Computed values

compound	symmetry	case	functional	remark	result	expt.
MgZn7O8	Pm	+1.6% biaxial strain in the (010) plane	PBE0@PBE	-	theoretical smallest direct gap 3.359 eV	-
monoclinic HfPtSe4	P2/m	-	MACE-MPA-0 (machine-learned potential)	doubtful: it includes the strain energy of another functional's geometry	energy of formation -0.75 eV per atom	-
beta-BiI	C2/m	-	r2SCAN0	-	theoretical band gap 1.97 eV	band gap 0.14 eV (ARPES on cleaved)
orthorhombic KLuZr2O6	Pmm2	-	PBE	-	volume 15.1 Å³ per atom	-
anti-CdI2-type Ta2C	-	at p = 10 GPa	PBE	-	change in volume -3.514 %	-
monoclinic Sn3SeTe2	C2/m	-	PET-OMat-S (machine-learned potential)	-	energy of formation -0.34 eV per atom	-
orthorhombic BaMgHfZrO6	Pmmm	-	MACE-MPA-0 (machine-learned potential)	-	energy of formation -3.05 eV per atom	-
B2 MgLu	Pm-3m	-	PBE	-	bulk modulus 45 GPa	-
CsCuZrN2	P-4m2	-	PET-MAD-S 1.6 (machine-learned potential)	-	elastic constant C44 7.39 GPa	-
GeSi2	P3m1	+2% uniaxial strain along [0001], other dimensions held	GFN1-xTB (tight binding)	-	mean electron mass 0.33 electron masses	-
Co2SiO4	Fd-3m	+1% uniaxial strain along [001]	MACE-MPA-0 (machine-learned potential)	-	energy relative to the unstrained cell 0.486 meV/atom; uniaxial stress, positive in tension 1.546 GPa	-
orthorhombic NbMo	Cmmm	biaxially strained by -1.5% in the (100) plane	PET-OMat-S (machine-learned potential)	without LO-TO splitting	top optical phonon 247 cm⁻¹	-
Cu7GeSi	P3m1	-	PBEsol	doubtful: it includes the strain energy of another functional's geometry	energy of formation -0.02 eV per atom	-
tetragonal Th2Sn	I4/mcm	-	PBEsol	-	bulk modulus 80 GPa	-
monoclinic Pb4GeSe3Te2	Cm	-	PBE	-	transverse speed of sound in a polycrystal 1.194 km/s; elastic Debye temperature 126.8 K	-
HfTi2GeO8	Imm2	-	PBE	-	hole mass (harmonic mean over directions) 2.087 m_e	-
Si5CGe4	R3m	+3% uniaxial strain along [1-100], other dimensions held	r2SCAN	-	density of states within about 0.2 eV of the Fermi level 0.044 states/eV per atom; energy relative to the unstrained cell 8.373 meV/atom; uniaxial stress, positive in tension 4.449 GPa	-
trigonal TiVS4	P-3m1	biaxially strained by -2.4% in the (0001) plane	LDA	-	density of states within about 0.2 eV of the Fermi level 0.556 states/eV per atom; largest spin moment on one atom 0.000 μB; spin polarisation near the Fermi level 2.46 %	-
Ni2Pt3PdSi3	Amm2	-	MACE-MPA-0 (machine-learned potential)	-	energy of formation -0.56 eV per atom	-
Ag6AlSb	Pmm2	-1% uniaxial strain along [010]	PBE	-	lattice constant a 4.794 Å; lattice constant b 5.980 Å; lattice constant c 5.168 Å; density 8.921 g/cm³; mean distance to the nearest neighbour 2.892 Å; shortest distance from Al to its first shell of neighbours 2.887 Å	-
GaB3N2P2	P3m1	-	PBE0	-	theoretical band gap 1.82 eV	-
zinc-blende CuCl	-	R3m before relaxation	PBEsol	-	shear modulus (Hill average) 9.61 GPa; Young's modulus (Hill average) 27.42 GPa; energy relative to the wurtzite structure -0.65 meV/atom; Poisson's ratio (Hill average) 0.427; transverse speed of sound in a polycrystal 1.473 km/s	shear modulus 8.9 GPa, Young's modulus 24.8 GPa, Poisson's ratio 0.396 (zincblende, Hill average from single-crystal stiffnesses, ultrasonic pulse), transverse speed of sound 1.456 km/s (zincblende, Hill average from single-crystal stiffnesses, ultrasonic pulse)
monoclinic CaZn2N2	P2/m	-	PBEsol	-	energy of formation -0.22 eV per atom	-
B20 CoSi	P213	biaxially strained by -0.5% in the (001) plane	PBEsol	without LO-TO splitting	top optical phonon 447 cm⁻¹	unstrained CoSi (B20 cubic, P213): highest zone-centre phonon 423.4 cm⁻¹ (single crystal, 40 K, inelastic neutron scattering)